Simulation summary

r²SCAN+rVV10 predicts that potassium hexachlorotechnetate(IV) (#225) has a volume of 25 Å³ per atom.
DFT-r2SCAN gives the potassium barium cadmium arsenide KBaCd₃As₃ (#129) a density of 5.70 g/cm³, an energy above competing phases of 48 meV/atom and a cohesive energy of 2.50 eV/atom.
r²SCAN+rVV10 gives molybdenum(IV) sulfide (#166) a volume of 19 Å³ per atom. In the lab, MoS2 (R3m) shows a volume of 17.68 Å³/atom (diffraction).
DFT-PBE gives the Ba-Zn-Pb compound BaZnPb (#194) a formation energy of -0.4 eV per atom.
DFT-r2SCAN gives the lutetium osmium boride LuOs₂B₂ (#70) a density of 13.50 g/cm³, an energy above competing phases of 45 meV/atom, a cohesive energy of 7.09 eV/atom and a states at Fermi level of 0.28 per eV per atom.
DFT-r2SCAN predicts that K2Tl4Cu3Cl10 (Pmm2) (remark: the magnetic order is undecided) has a magnetic moment of 0.1 μB per atom.
r²SCAN+U gives the potassium chromium oxide KCr₃O₈ (#12) a density of 3.02 g/cm³.
DFT-r2SCAN gives the barium niobium antimonide Ba₃NbSb₅ (#193) a formation energy of -0.8 eV per atom.
DFT-r2SCAN predicts that ordered ZrAs₀.₂₅P₀.₇₅ (#164) has a density of 5.76 g/cm³, an energy above competing phases of 58 meV/atom, a cohesive energy of 5.94 eV/atom and a states at Fermi level of 0.35 per eV per atom.
DFT-PBE predicts that the Ca-In-Bi compound CaIn₂Bi₂ (#194) has a formation energy of -0.3 eV per atom.
DFT-HSE06 gives Lu₂RbAsS₂ (#164) a calculated band gap of 1.3 eV.
DFT-r2SCAN predicts that BaMnB₂O₆ (#148) has a magnetic moment of 0.0 μB per atom.